Crystal; Symmetry; Case; Functional; Remark; Result; experimental value
LiVF4; I41md; +3.6% biaxial strain in the (100) plane; PBEsol; doubtful; "density of electronic states g(E) within roughly 0.4 eV on either side of the Fermi level 0.503 states/eV per atom; spin polarization around the Fermi energy 100 %"; -
Hf3Zr2TiN6; C2/m; +3.6% uniaxial strain along [001]; PBEsol+SOC; -; density of electronic states g(E) within roughly 0.4 eV on either side of the Fermi level 0.324 states/eV per atom; -
Ru5Co; P-3m1; -; r2SCAN; -; "density of electronic states g(E) within roughly 0.4 eV on either side of the Fermi level 0.907 states/eV per atom; spin polarization around the Fermi energy -8.00 %; largest single-site spin moment (m_max) 1.728 Bohr magnetons"; -
MnSe2; Pa-3; -; PBE; not the ground state; "density of electronic states g(E) within roughly 0.4 eV on either side of the Fermi level 0.644 states/eV per atom; spin polarization around the Fermi energy -84.96 %; largest single-site spin moment (m_max) 1.161 Bohr magnetons"; MnSe2 (cubic, Pa-3): ordered moment = 5 μB (for Mn, 4.2 K)
MoP; P63/mmc; -; PBE; -; density of electronic states g(E) within roughly 0.4 eV on either side of the Fermi level 0.444 states/eV per atom; -
Li6CdIn5; P3m1; -0.8% biaxial strain in the (0001) plane; PBE; doubtful; density of electronic states g(E) within roughly 0.4 eV on either side of the Fermi level 0.142 states/eV per atom; -
HfMo2N3; P-6m2; +3% biaxial strain in the (10-10) plane; PBE; -; "density of electronic states g(E) within roughly 0.4 eV on either side of the Fermi level 0.445 states/eV per atom; strain energy per atom 38.34 meV/atom; direction-averaged in-plane stress σip (positive for tension) 18.38 GPa"; -
Mn3SnN; R-3m; +1% biaxial strain in the (0001) plane; LAK; -; "density of electronic states g(E) within roughly 0.4 eV on either side of the Fermi level 0.376 states/eV per atom; largest single-site spin moment (m_max) 3.464 Bohr magnetons"; unstrained Mn3SnN (Pm-3m): ordered moment = 2.5 μB (powder, for Mn, 250 K, neutron diffraction)
Fe; Im-3m; spins ferromagnetic; PBEsol; -; "density of electronic states g(E) within roughly 0.4 eV on either side of the Fermi level 0.884 states/eV per atom; spin polarization around the Fermi energy 37.13 %; largest single-site spin moment (m_max) 2.116 Bohr magnetons"; Fe (bcc, Im-3m): ordered moment = 2.22 μB (for Fe, polarised neutron diffraction)
PdCo; R-3m; -; AM05; not the ground state; "density of electronic states g(E) within roughly 0.4 eV on either side of the Fermi level 1.497 states/eV per atom; largest single-site spin moment (m_max) 1.931 Bohr magnetons"; PdCo (alloy, Fm-3m): ordered moment = 2 μB (for Co, neutron diffuse scattering)
Li3FeN2; Ibam; +2.4% uniaxial strain along [010]; PBEsol; -; "density of electronic states g(E) within roughly 0.4 eV on either side of the Fermi level 0.364 states/eV per atom; spin polarization around the Fermi energy -34.47 %; largest single-site spin moment (m_max) 0.706 Bohr magnetons; strain energy per atom 3.089 meV/atom; uniaxial stress (tension positive) 5.487 GPa"; -
V4AlC3 MAX phase; -; +4.5% biaxial strain in the (0001) plane, other dimensions held; WC; -; density of electronic states g(E) within roughly 0.4 eV on either side of the Fermi level 0.561 states/eV per atom; -
Zr6C5N; P-3m1; -; vdW-DF-cx; -; density of electronic states g(E) within roughly 0.4 eV on either side of the Fermi level 0.175 states/eV per atom; -
TaNbW2O8; Pm; +1% uniaxial strain along [001]; PBEsol; -; "density of electronic states g(E) within roughly 0.4 eV on either side of the Fermi level 0.395 states/eV per atom; strain energy per atom 0.597 meV/atom; uniaxial stress (tension positive) 1.758 GPa"; -
RuCoPd2Si8; P4mm; +1.5% biaxial strain in the (001) plane; WC; -; density of electronic states g(E) within roughly 0.4 eV on either side of the Fermi level 0.297 states/eV per atom; -
Sn3As4; I-43d; at 20 GPa; PBE; -; density of electronic states g(E) within roughly 0.4 eV on either side of the Fermi level 0.523 states/eV per atom; -